| compound | space group | case | functional | remark | work function [eV] | experiment |
|---|---|---|---|---|---|---|
| C2 Ge1 Si3(100) surface | I-4m2 | 4.9 Å film | PBEsol | - | 4.96 | - |
| Fe1 P1 S3 | C2/m | freestanding sheet, 2 layers | LDA | - | 5.32 | Fe1 P1 S3 (layered van der Waals crystal, C2/m): work function = 4.9 eV ((001) face, UPS) |
| Ga3N2As | I-4m2 | (100) surface, 7.0 Å film | PBE+D3(BJ) | - | 4.02 | - |
| rock salt SnSe(110) surface | Fm-3m | 10.5 Å film | HSE03 | - | 4.21 | SnSe (Pnma): work function = 3.9 eV |
| ZrGe | Pnma | (001) surface, 10.8 Å film | LDA | - | 4.14 | - |
| Ni1 Si1(100) surface | Pmmn | 8.9 Å film | vdW-DF-C09 | - | 4.66 | Ni1 Si1 (Pnma): work function = 4.7 eV |
| Re3Co | - | (10-10) film, about 9 Å thick | WC | - | 4.55 | - |
| Ni1 P1 Se3 | - | freestanding sheet | optB86b-vdW | not the ground state | 5.07 | - |
| fcc Ag(001) surface | - | 8.3 Å film | PBE | - | 4.17 | work function = 4.64 eV (fcc, single crystal, (001) face) |
| RuCuAl4 | I422 | (100) surface, 11.9 Å film | PBE | - | 4.24 | - |
| hexagonal Pt2Si(10-10) surface | - | 16.9 Å film | r2SCAN | - | 5.14 | Pt2Si (I4/mmm): work function = 5.6 eV |
| L12 Au3Ni(111) surface | Pm-3m | 9.2 Å film | PBE | - | 5.22 | - |
| Au1 In2 Ni2(11-20) surface | P3m1 | 4.3 Å film | r2SCAN | - | 4.49 | - |
| N3 Nb1 Ta2(10-10) surface | P-62m | 4.5 Å film | PBE | - | 4.65 | - |
| Cr1 Hf1 N3 Ta1(010) surface | Imm2 | 4.4 Å film | PBEsol | - | 3.28 | - |
| orthorhombic CuS(001) surface | Cmcm | 13.7 Å film | PBEsol | - | 3.18 | - |
| As1 Cu1 Si1 Zr1(100) surface | P4/nmm | 9.1 Å film | PBEsol | - | 4.56 | - |
| Co1 Fe3 | - | (010)-oriented film, about 8 Å thick ({110} on the underlying cubic axes), with Pd for the outermost Co | PBE | - | 4.86 | - |
| C1 Hf2 N1(010) surface | Pmmn | 9.2 Å film | PBEsol | - | 2.87 | - |
| GeSb2Se2Te2 | R-3m | (10-11) surface, 7.1 Å film | r2SCAN+rVV10 | - | 4.64 | - |
| face-centered cubic Au(110) surface | - | 10.1 Å film | r2SCAN+SOC | - | 4.99 | work function = 5.2 eV (fcc, single crystal, (110) face) |
| PdCrSb2 | - | (10-10) film, about 7 Å thick, with As for the outermost Sb | AM05 | - | 4.72 | - |
| Co(001) surface | Fm-3m | 13.8 Å film | PBEsol | - | 4.80 | Co (fcc, Fm-3m): work function = 5 eV |
| Ca2 Pt1 Zn1(010) surface | Amm2 | 8.5 Å film | PBE | - | 3.02 | - |